Calculated properties

Sc₂Cu₂In(100) surface [P4/mbm, #127], 10.7 Å slab by LDA (remark: doubtful: it includes the strain energy of another functional's geometry) -> surface energy 1.73 J/m²
Zr₃Ti₂N₅(010) surface [Immm, #71], 4.4 Å slab by PET-MAD-S 1.6 (machine-learned potential) -> surface energy 1.50 J/m²
HfFe4Ge6 [I-42m] by OFR2 (remark: doubtful: it includes the strain energy of another functional's geometry) -> energy of formation -0.21 eV per atom
Sb₄Se₃Te₃, neutral missing Sb atom (site 1 of 4) in a sheet, 20-atom simulation cell, with respect to the elemental phases by r²SCAN+D4 (remark: doubtful: it includes the strain energy of another functional's geometry) -> defect formation energy 1.96 eV
HfTa₂NbN₄(112̄0) surface [P3m1, #156], 4.5 Å slab by HSE06 (remark: doubtful: it includes the strain energy of another functional's geometry) -> surface energy 2.64 J/m²
CaCu₂Zn₂(100) surface [I4/mmm, #139], 8.2 Å slab by BLYP (remark: doubtful: it includes the strain energy of another functional's geometry) -> surface energy 0.93 J/m²
NiGe₄(101) surface [P4/nbm, #125], 7.6 Å slab by LDA -> work function 4.61 eV
Ga₄B₄P₅TeSb₂ [P1, #1], middle dopant–dopant configuration by SevenNet-l3i5 (machine-learned potential) -> interaction energy of the pair (negative for attraction) 0.418 eV
TiS3 [P21/m] by DSH -> theoretical widest gap near the Fermi level 1.236 eV, theoretical gap between filled and empty levels 1.236 eV [observed: band gap = 1.07 eV (optical absorption)]
beta-Ta₂N, Na dopant on a Ta site, 1 out of 18 by r²SCAN+SOC (remark: doubtful: it includes the strain energy of another functional's geometry) -> substitution energy 2.31 eV
Zn5S4Te [I-4] by MACE-MPA-0 (machine-learned potential) (remark: without LO-TO splitting) -> top optical phonon 288 cm⁻¹
HfTa₂Nb₂, (0001)-oriented slab, approximately 10 Å thick, indexed in the ordered unit cell, with Ti on the outermost Ta sites by PBEsol+DMFT -> largest lasting moment of a d shell in the paramagnet 0.565 μB, largest instantaneous moment of a d shell 1.796 μB, mass enhancement of the quasiparticles 1.245